Simulation summary

SnSi3 [P3m1], (11-20) surface, 10.0 Å film, hydrogen-capped | DFT (PBEsol) | ionization potential 4.55 eV
(111)-oriented cubic Mg3Tm surface [Pm-3m], film thickness 5.4 Å | DFT (PBEsol) | mean distance to the nearest neighbour 3.209 Å | distance between the film's outermost nuclei 2.740 Å | shortest distance between two atoms 3.206 Å
trigonal MoSi4C5 [P3m1], neutral carbon vacancy defect (site 4 of 5), 40 atoms per supercell | DFT (PBE) (remark: doubtful: the average over energy may be far from the value at the Fermi level itself, and can even change the other way) | density of states within about 0.4 eV of the Fermi level 0.261 states/eV per atom
orthorhombic YScAlN3 [Imm2] | DFT-LDA | calculated band gap 0.46 eV
rhombohedral ScAlO3 [R3], titanium atom occupying a scandium lattice site (site 2 of 2), 1 of 8 replaced | RPBE | net spin moment of the cell 0.998 μB | largest spin moment on one atom 0.758 μB
monoclinic Ge2SSe [P21/m] | rev-vdW-DF2 | calculated smallest direct gap 1.075 eV [experiment: Ge2SSe (alloy, Pnma): smallest direct gap = 1.38 eV (polarised absorption and photoreflectance)]
(100)-oriented orthorhombic Ti3MoN2 surface [Imm2], film thickness 6.2 Å | DFT (PBE) | density of states within about 0.2 eV of the Fermi level 0.742 states/eV per atom
trigonal Pd6SiGe2 [P3] | MACE-MPA-0 (machine-learned potential) | bulk modulus 147 GPa